Calculated properties

At the DFT-PBE level, ε-AuSn2 shows an a-axis lattice constant of 7.050 Å, a unit-cell edge length b of 7.161 Å, a lattice parameter c of 12.13 Å, a theoretical density of 9.426 g/cc, a mean nearest-neighbour distance of 2.792 Å and a shortest Au–X distance (X in the first shell) of 2.790 Å. As measured, it has a = 6.898, b = 7.011, c = 11.773 Å (diffraction, on the paper's own axes) and a density of 10.07 g/cm³ (ε, orthorhombic). At the DFT-PBE level, orthorhombic MgZn3S4 (Pmm2) ((001) in-plane biaxial strain of +2%) shows an a-axis lattice constant of 3.970 Å, a unit-cell edge length b of 7.949 Å, a lattice parameter c of 5.370 Å, a theoretical density of 3.417 g/cc, a mean nearest-neighbour distance of 2.382 Å and a shortest Zn–X distance (X in the first shell) of 2.362 Å. At the DFT-PBE level, monoclinic AsAl2BN4 (Pm) ((001) in-plane biaxial strain of +0.75%) shows an a-axis lattice constant of 5.227 Å, a unit-cell edge length b of 2.906 Å, a lattice parameter c of 5.197 Å, a theoretical density of 4.117 g/cc, a mean nearest-neighbour distance of 1.769 Å and a shortest N–X distance (X in the first shell) of 1.523 Å. At the DFT-PBEsol level, orthorhombic HfTiGe2 (Cmmm) ((100) in-plane biaxial strain of +1.5%) shows an a-axis lattice constant of 3.749 Å, a unit-cell edge length b of 4.834 Å, a lattice parameter c of 7.586 Å, a theoretical density of 8.977 g/cc, a mean nearest-neighbour distance of 2.636 Å and a shortest Hf–X distance (X in the first shell) of 2.730 Å. At the DFT-PBE level, trigonal NaLiNbSe2 (P3m1) shows an a-axis lattice constant of 3.573 Å, a lattice parameter c of 10.07 Å, a theoretical density of 4.190 g/cc and a mean nearest-neighbour distance of 2.688 Å. At the DFT-PBEsol level, orthorhombic ZrSn2O (Cmmm) shows an a-axis lattice constant of 5.752 Å, a unit-cell edge length b of 7.080 Å, a lattice parameter c of 7.699 Å, a theoretical density of 7.301 g/cc and a mean nearest-neighbour distance of 2.521 Å. At the PBE+U level, Ba4V2O9 (P63/m) shows an a-axis lattice constant of 5.923 Å and a lattice parameter c of 16.49 Å. According to DFT-r2SCAN, monoclinic HfZr2TiSi8 (Cm) has an a-axis lattice constant of 14.48 Å, a unit-cell edge length b of 3.642 Å, a lattice parameter c of 7.278 Å, a theoretical density of 5.483 g/cc, a mean nearest-neighbour distance of 2.537 Å and a conventional unit-cell parameter β of 90.02 °. According to DFT-r2SCAN, tetragonal PbSb (P4/mmm) has an a-axis lattice constant of 3.129 Å, a lattice parameter c of 6.411 Å, a theoretical density of 8.700 g/cc and a mean nearest-neighbour distance of 3.129 Å. At the DFT-PBE level, BeTe (F-43m) shows an a-axis lattice constant of 5.664 Å, a theoretical density of 4.995 g/cc, a mean nearest-neighbour distance of 2.452 Å and a minimum Be–neighbor distance d_min of 2.452 Å. As measured, it has a = 5.626 Å (sphalerite, 298 K) and a density of 5.09 g/cm³. According to DFT-PBE, tetragonal Ge3Sn (P-4m2) (+1.2% uniaxial strain parallel to [110]) has an a-axis lattice constant of 4.250 Å, a lattice parameter c of 5.987 Å, a theoretical density of 5.170 g/cc, a mean nearest-neighbour distance of 2.571 Å, a shortest Ge–X distance (X in the first shell) of 2.543 Å and a maximum distance from Ge to its first-shell neighbors of 2.658 Å. According to DFT-PBE, tetragonal TaAs (I4_1md) has an a-axis lattice constant of 3.465 Å, a lattice parameter c of 11.75 Å, a theoretical density of 12.05 g/cc, a mean nearest-neighbour distance of 2.624 Å and a minimum Ta–neighbor distance d_min of 2.624 Å. As measured, it has a = 3.431, c = 11.625 Å. At the DFT-PBE level, LiNbO3 (C2/c) shows an a-axis lattice constant of 5.626 Å, a unit-cell edge length b of 8.845 Å, a lattice parameter c of 9.961 Å, a theoretical density of 3.967 g/cc, a mean nearest-neighbour distance of 1.944 Å and a conventional unit-cell parameter β of 92.73 °. Experimentally, LiNbO3 (R3c) has a density of 4.644 g/cm³ (single crystal, congruent composition). At the DFT-PBE level, monoclinic IrPt3Ge2Si2 (Pm) ((001) in-plane biaxial strain of +3%) shows an a-axis lattice constant of 5.778 Å, a unit-cell edge length b of 3.780 Å, a lattice parameter c of 5.984 Å, a theoretical density of 12.44 g/cc, a mean nearest-neighbour distance of 2.455 Å and a shortest Pt–X distance (X in the first shell) of 2.399 Å. At the DFT-r2SCAN level, monoclinic In5Al3N8 (C2/m) ((010) in-plane biaxial strain of +1%) shows an a-axis lattice constant of 11.06 Å, a unit-cell edge length b of 6.257 Å, a lattice parameter c of 5.486 Å, a theoretical density of 7.112 g/cc, a mean nearest-neighbour distance of 2.171 Å and a shortest N–X distance (X in the first shell) of 2.115 Å. According to DFT-PBE, InAlSb2 (R3m) has an a-axis lattice constant of 4.545 Å, a lattice parameter c of 22.29 Å, a theoretical density of 4.815 g/cc, a mean nearest-neighbour distance of 2.740 Å, a shortest Al–X distance (X in the first shell) of 2.692 Å and a maximum distance from Al to its first-shell neighbors of 2.751 Å.